First-principles data

[PBEsol] monoclinic TlKH4N2 (space group Pm): mh* (harmonic average over directions) = 0.529 m0
[r2SCAN] tetragonal CaGeSn2O6 (space group P4/mmm): ΔHf = -1.7 eV/atom
[SevenNet-0 (machine-learned potential)] tetragonal GeZr2O6 (space group I4/mmm) (remark: without LO-TO splitting): top zone-centre optical mode = 629 1/cm
[PBEsol] Mn2PtPd5 (space group P4/mmm): volume per atom = 14 Å3/atom
[rev-vdW-DF2] tetragonal BiOBr (space group P4/nmm), +1.5% uniaxial strain along [100], other dimensions held (remark: without LO-TO splitting): top zone-centre optical mode = 444 1/cm
[PBE] monoclinic ZnCdMg2O4 (space group Pm), -0.8% biaxial strain in the (001) plane: strain energy = 0.885 meV/atom, half-trace of the in-plane stress tensor (compression negative) = -1.196 GPa
[PBEsol] cubic Co5CuS8 (space group F-43m), +1% biaxial strain in the (111) plane: density of states within about 0.4 eV of the Fermi energy = 0.564 states/eV per atom, strain energy = 1.603 meV/atom, half-trace of the in-plane stress tensor (compression negative) = 1.896 GPa
[r2SCAN] trigonal Nb2TiCN2 (space group P3m1), on the lattice of HfNb2CN2: density of states within about 0.2 eV of the Fermi energy = 0.477 states/eV per atom
[PBEsol] rock salt SnS: polycrystalline longitudinal elastic wave velocity vl = 4.442 km s⁻¹, vt (polycrystal) = 2.478 km s⁻¹, θD^el = 286.4 K; vs measured: SnS (Pnma): longitudinal speed of sound 3715 m/s (ultrasonic pulse echo), transverse speed of sound 1701 m/s (ultrasonic pulse echo); SnS (phase not stated): Debye temperature 270 K (80 K)
[r²SCAN+D3(BJ)-ATM] trigonal Al2InP2Sb (space group P3m1): ΔHf = -0.4 eV/atom
[PBE] rhombohedral MgSrI4 (space group R-3m) (remark: without LO-TO splitting): top zone-centre optical mode = 258 1/cm
[SevenNet-l3i5 (machine-learned potential)] MoS2, two-dimensional crystal, -1.6% biaxial strain in its plane: strain energy = 8.043 meV/atom, mean in-plane stress (σxx + σyy)/2 (negative in compression) = -2.855 N/m
[PBE+rVV10L] tetragonal NiPtMo6 (space group P4/mmm), on the lattice of Fe6PtNi: density of states within about 0.2 eV of the Fermi energy = 1.121 states/eV per atom
[PBE+D3(BJ)] monoclinic As2S3 (space group C2/m), on the lattice of As2Se3: theoretical direct band gap = 0.807 eV; vs measured: unstrained As2S3 (phase not stated): smallest direct gap 2.8 eV (single crystal, absorption)
[PBE+D3(BJ)] BiAlO3 (space group P63/mmc): electron effective mass m* = 0.27 m0
[r2SCAN] trigonal ordered Ge0.625Si0.375 (space group P3m1): cell parameter a = 3.936 Å, c-axis lattice parameter = 25.85 Å, density = 4.284 g/cc, average nearest-neighbor distance ⟨dNN⟩ = 2.401 Å
[PBE] TaNbO5 (space group Pmc21), -2.25% biaxial strain in the (001) plane: electron effective mass m* = 0.74 m0
[PBEsol] orthorhombic Ti3NbSi4 (space group Pmmm): cell parameter a = 3.552 Å, lattice constant b = 4.303 Å, c-axis lattice parameter = 7.579 Å, density = 5.002 g/cc, average nearest-neighbor distance ⟨dNN⟩ = 2.588 Å
[WC] YHfFe4 (space group F-43m): density of states within about 0.2 eV of the Fermi energy = 0.753 states/eV per atom, near-EF spin polarization = 17.36 %, maximum local spin moment = 1.738 μB
[PBEsol] MgGeCS (space group Pmm2): bulk elastic modulus = 94 GPa
[PBE] orthorhombic TiMoHfN3 (space group Imm2): cell parameter a = 3.081 Å, lattice constant b = 4.370 Å, c-axis lattice parameter = 9.407 Å, density = 9.553 g/cc, average nearest-neighbor distance ⟨dNN⟩ = 2.155 Å, shortest Mo nearest-neighbour distance = 2.169 Å
[r2SCAN] AgV3O8 (space group P21/m): maximum local spin moment = 0.000 μB
[PBEsol] tetragonal TeSe2 (space group P4_32_12): theoretical band gap Eg = 0.5 eV
[HSE06@PBE] SnMgS2, two-dimensional crystal, +4% uniaxial strain along a shortest lattice vector, other dimensions held (remark: doubtful): CBM depth below vacuum = 4.6 eV
[PBEsol] trigonal Ge6Si5C (space group P3m1), -0.8% biaxial strain in the (11-20) plane: cell parameter a = 3.784 Å, c-axis lattice parameter = 18.76 Å, density = 4.172 g/cc, average nearest-neighbor distance ⟨dNN⟩ = 2.281 Å, shortest C nearest-neighbour distance = 2.004 Å, longest C bond length in the first coordination shell = 2.268 Å
[r2SCAN] monoclinic HfY2GeO7 (space group Cm), at 10 GPa: electron effective mass m* = 0.61 m0
[PBE] SnGeSi2O8 (space group Cmmm), +0.8% biaxial strain in the (001) plane: mh* (harmonic average over directions) = 1.415 m0, strain energy = 1.271 meV/atom, half-trace of the in-plane stress tensor (compression negative) = 2.896 GPa
[PBEsol] tetragonal SnCs2GeBr6 (space group P4/m), +2.4% biaxial strain in the (100) plane, other dimensions held: mh* (harmonic average over directions) = 0.057 m0, strain energy = 6.437 meV/atom, half-trace of the in-plane stress tensor (compression negative) = 1.197 GPa
[PBEsol] tetragonal Al2InF9 (space group P4/mmm), at 3 GPa: mh* (harmonic average over directions) = 2.752 m0
[PET-MAD-S 1.6 (machine-learned potential)] orthorhombic GaSc4Y3N8 (space group Pmmm), +2% uniaxial strain along [100], other dimensions held: strain energy = 5.203 meV/atom, stress along the uniaxial loading direction (positive for tension) = 6.570 GPa
[PBEsol] rock salt ScN: bulk elastic modulus = 212 GPa; vs measured: bulk modulus 221 GPa (powder, synchrotron XRD in a diamond anvil cell to 53.9 GPa)
[r2SCAN] PtCu3 (space group Pm-3m): bulk elastic modulus = 188 GPa